At the PBE level, the barium zirconium titanium oxide Ba2ZrTiO6 [Fm-3m, #225] (under an applied pressure of 2.5 GPa) shows a computed minimum direct energy gap of 2.368 eV. At the LDA level, ordered PdSi0.25Ge0.75 [Pm, #6] shows a computed band gap of 0.00 eV. According to PET-OMat-S (machine-learned potential), a sheet of HfMoS4 (+2.25% biaxial strain in its plane) has an E_strained − E_unstrained of 12.62 meV per atom and a mean in-plane 2D stress (positive = tensile) of 2.658 N/m. According to PBEsol, SiO2 [Ima2, #46] ((001)-plane biaxial strain: -2.4%) has a distance from O to its farthest first-shell neighbor of 1.625 Å and an out-of-plane strain normal to (001) of -0.267 %. According to SevenNet-l3i5 (machine-learned potential), HfZr2SiO8 [P2/m, #10] has a bulk modulus K of 218 GPa. According to PBEsol, TlScZr2O6 [Amm2] has a mass density of 4.582 g/cc, a ⟨d_NN⟩ of 2.021 Å, a lattice parameter along the a axis of 7.280 Å, a lattice constant b of 6.022 Å, a c of 8.726 Å and an average nearest-neighbor distance at the 5-coordinate Sc site of 2.054 Å. According to PBE, Ga4PAsSb2 [Pm] (+1.2% uniaxial strain along [100]) has a mean atomic volume of 26.0 Å^3/atom. According to PBEsol, the hafnium carbide Hf8C5 [R-3m, #166] ((0001)-plane biaxial strain: -2%) has an average DOS within approximately ±0.4 eV of the Fermi level of 0.414 states/eV per atom, an E_strained − E_unstrained of 16.84 meV per atom and a ⟨σ_∥⟩ (tension positive) of -8.893 GPa. According to WC, the barium lanthanum ruthenium oxide Ba2LaRuO6 [R-3, #148] (under an applied pressure of 5 GPa) has a computed band gap of 0.20 eV. At the optB88-vdW level, AlCu [R-3m] (-3% biaxial strain in the (0001) plane, other dimensions held) shows an average DOS within approximately ±0.2 eV of the Fermi level of 0.321 states/eV per atom, a mean Fermi velocity ⟨v_F⟩ of 9.115 10⁵ m/s, an E_strained − E_unstrained of 18.31 meV per atom and a ⟨σ_∥⟩ (tension positive) of -7.736 GPa. At the PBEsol level, LiCo4PBi2 [P4/mmm, #123] shows an average DOS within approximately ±0.2 eV of the Fermi level of 1.117 states/eV per atom. According to PBEsol, MgGeN2 [R-3m, #166] ((0001)-plane biaxial strain: -2%) has a static dielectric constant κ of 19.3. According to HSE06@PBE, 2H-SiC (wurtzite input cell) has a computed band gap of 3.24 eV. Measurements on it find a band gap of 3.2 eV (2H). At the PET-OMat-S (machine-learned potential) level, beta-FeB ((001)-plane biaxial strain: -0.8%) shows a mean atomic volume of 7.9 Å^3/atom. Experiment gives unstrained FeB (Pnma) a volume of 8.23 Å³/atom (300 K, diffraction). At the PBEsol level, the cadmium zinc oxide CdZn2O3 [Imm2, #44] ((001)-plane biaxial strain: +3%) shows an E_strained − E_unstrained of 4.970 meV per atom and a ⟨σ_∥⟩ (tension positive) of 1.945 GPa. According to optB86b-vdW, body-centered tetragonal In has an average DOS within approximately ±0.2 eV of the Fermi level of 0.444 states/eV per atom and a mean Fermi velocity ⟨v_F⟩ of 14.68 10⁵ m/s. According to PBEsol, PtPdGeSi [Pm, #6] has a minimum first-shell coordination distance d_min of Si of 2.404 Å and a distance from Si to its farthest first-shell neighbor of 2.905 Å. At the PBE level, the strontium calcium vanadium oxide SrCaVO4 [I4mm, #107] (uniaxially strained by -2.4% along [001]) shows an average DOS within approximately ±0.2 eV of the Fermi level of 0.361 states/eV per atom, a spin polarisation in the vicinity of the Fermi level of 83.79 % and a maximum atom-resolved spin moment of 0.714 Bohr magnetons. At the PBE level, the indium gallium aluminum nitride InGa3Al2N6 [P3m1, #156] ((0001)-plane biaxial strain: +0.75%) shows a lattice parameter along the a axis of 3.265 Å, a c of 15.85 Å, a mass density of 5.243 g/cc, a ⟨d_NN⟩ of 1.957 Å, a minimum first-shell coordination distance d_min of Ga of 1.974 Å and a distance from Ga to its farthest first-shell neighbor of 1.992 Å. At the Buckingham (force field) level, TiO2 [Fd-3m] (+0.75% biaxial strain in the (001) plane) shows a mean atomic volume of 25.5 Å^3/atom. Measurements on unstrained TiO2 (P42/mnm) find a volume of 10.39 Å³/atom (diffraction). At the PBEsol level, WO3 [P21/c] shows an E_f of -2.20 eV per atom. When WO3 (monoclinic, P21/c) is measured, the formation enthalpy is -842.7 kJ/mol (298 K). At the PBE+U level, InCrF5 [Cmcm] shows a magnetic moment per atom of 0.00 μB per atom. According to PBE, Ag3Ga3Sn2 intermetallic [Pmm2, #25] (under an applied pressure of 1 GPa) has an average DOS within approximately ±0.2 eV of the Fermi level of 0.393 states/eV per atom. According to PBE0, SnSi2Ge3 [I-4m2, #119] ((001)-plane biaxial strain: -1.5%) has a computed minimum direct energy gap of 1.481 eV.